DFT results

AlGa2P3 (space group Cmc2_1, No. 36), (100) slab, 17.5 Å slab by PBE0@PBE -> calculated smallest direct gap 3.059 eV
CdHgZnTe3 (space group Cm, No. 8), (010) slab, 6.9 Å slab by HSE06@PBE -> electron affinity 3.71 eV
TaN, thin (10-10)-oriented layer, ≈8 Å thick, Ta → Nb substitution at the outermost Ta sites by PBEsol -> work function 4.08 eV
PbBi (space group P4/mmm, No. 123) by r2SCAN+SOC -> density of states within about 0.2 eV of the Fermi level 0.499 states/eV per atom, mean Fermi velocity 10.06 10⁵ m/s
In2SbBi, Sn_Bi center (site 2 of 3) in a sheet, 1 of 6 replaced by PBEsol -> substitution energy 0.32 eV
Li2InAlS4 (space group I-4, No. 82), In_Al⁰ center, 32-atom host supercell, chemical potentials taken from the elemental phases by r2SCAN+D3(BJ) (remark: doubtful: it includes the strain energy of another functional's geometry) -> formation energy 1.45 eV
zinc-blende BN by PBE -> calculated band gap 4.45 eV; vs experimental value: band gap 6.4 eV (zincblende, 300 K, indirect)
NaCl by r2SCAN -> volume 21.9 Å³/atom; vs experimental value: volume 22.42 Å³/atom (295 K, diffraction)
InSbSeTe2 (space group R3m), sheet, 2 layers by PBE+D3(BJ) (remark: doubtful) -> electron affinity 5.15 eV
1T-SnSSe by PBE+D3(BJ) -> volume 24.0 Å³/atom
ZrGeO4 (space group F222), P substituting for O (5-fold site), under +1.5% of biaxial strain in the (110) plane (on the ordered crystal's own axes), 5% P by HSE06+D3(BJ)-ATM -> calculated widest gap near the Fermi level 1.496 eV, calculated gap between filled and empty levels 1.441 eV, net spin moment of the cell 1 μB, largest spin moment on one atom 0.104 μB
C (space group Fmmm, No. 69), two-dimensional structure, 1L nanosheet by PBE -> work function 4.25 eV; vs experimental value: C (graphene, P63/mmc): work function 4.39 eV (monolayer, threshold X-PEEM)
Al3GaAs2Sb2 (space group P3m1) by r2SCAN -> density 4.337 g/cm³, mean distance to the nearest neighbour 2.518 Å, lattice constant a 8.352 Å, lattice constant c 6.897 Å, mean distance from Ga to its 4 nearest neighbours 2.568 Å, mean distance from Al to its 4 nearest neighbours 2.569 Å
alpha-Si3N4 (space group P31c), neutral Si interstitial, 28-atom cell, Si-rich by PBE -> formation energy 5.82 eV
HfTaNb2N4 (space group P3m1, No. 156), S_N center (next to 3 Hf and 3 Nb), 1 of 16 replaced by PBEsol -> lattice constant a 3.009 Å, lattice constant c 11.16 Å, mean distance from the doped site to its 6 nearest neighbours 2.348 Å, change in volume per atom 2.916 %
HfNiSi (space group F-43m, No. 216), (110) slab, 10.1 Å slab by PBEsol -> surface energy 2.56 J/m2